Calculated properties

Compound  Space group  System  Functional  Remark  Volume [A^3/atom]  experiment
orthorhombic ZrNb5N6  Cmmm, #65  -  SevenNet-0 (machine-learned potential)  -  11.5  -
NbMoC2  Pmm2  +0.5% biaxial strain in the (001) plane  CHGNet 0.3.0 (machine-learned potential)  -  11.2  -
BiPd  P63/mmc  -  DFT-PBEsol  -  22.5  volume = 22.04 Å³/atom (diffraction)
monoclinic HfZr2Ti3N6  Cm, #8  (001)-plane biaxial strain: +3%  MACE-MPA-0 (machine-learned potential)  -  11.3  -
trigonal Sn2GeSeTe2  P3m1, #156  -  DFT-PBE  -  29.7  -
CsCl-type YCu  -  -  PET-OMat-S (machine-learned potential)  -  20.9  -
rhombohedral TiNbCSi  R3m, #160  external pressure of 6 GPa  DFT-PBE  -  13.2  -
rhombohedral ordered Sc0.5In0.5N  R-3m, #166  -  DFT-PBE  -  12.4  -
MoCo3  P-6m2  -  DFT-PBE  -  12.2  MoCo3 (P63/mmc): volume = 11.69 Å³/atom (diffraction)
Ti9Nb  P-6m2  -1.5% uniaxial strain along [0001]  GFN1-xTB (tight binding)  -  17.1  -
tetragonal Ba3NbTi2O9  P4/mmm, #123  -  DFT-PBE  -  13.4  -
Mg4SeTe3  P-4m2  +1.5% biaxial strain in the (100) plane  MACE-MPA-0 (machine-learned potential)  -  32.9  -
tetragonal Ba3Zr2SnO9  P4/mmm, #123  -  MACE-MPA-0 (machine-learned potential)  -  15.2  -
cubic HfSiO4  F-43m, #216  (111)-plane biaxial strain: -1%  DFT-PBE  -  23.2  unstrained HfSiO4 (I41/amd): volume = 10.73 Å³/atom (diffraction)
tetragonal BaPbZr2O6  P4/mmm, #123  (001)-plane biaxial strain: +0.5%  DFT-PBE  -  15.0  -
InN  F-43m  +2% uniaxial strain along [111]  DFT-PBE  -  16.2  unstrained InN (P63mc): volume = 15.39 Å³/atom (diffraction)
rutile TiO2  P42/mnm  +1% uniaxial strain along [001]  Buckingham (force field)  -  10.2  unstrained TiO2 (P42/mnm): volume = 10.38 Å³/atom (diffraction)
AlB2N3  Cm  -  DFT-r2SCAN  -  8.6  -
monoclinic PdNi3Si4  Pm, #6  uniaxial strain ε = -1% along [100]  DFT-PBE  -  12.9  -
rhombohedral Li2CoTi3O8  R-3m, #166  -  PBE+U  -  10.8  -
rhombohedral MgNiFe4O8  R3m, #160  (0001)-plane biaxial strain: -0.8%  DFT-PBEsol  not the ground state; doubtful: the cells may be in different spin or electronic states, so their differences needn't come from the stated change  9.5  -
cubic Ni2AgSn  Fm-3m, #225  uniaxial strain ε = -3% along [111]  PET-MAD-S 1.6 (machine-learned potential)  -  14.3  -
trigonal NbSiC2  P3m1, #156  -  DFT-PBEsol  -  12.1  -
rhombohedral RuCo  R-3m, #166  -  DFT-PBEsol  not the ground state  11.8  -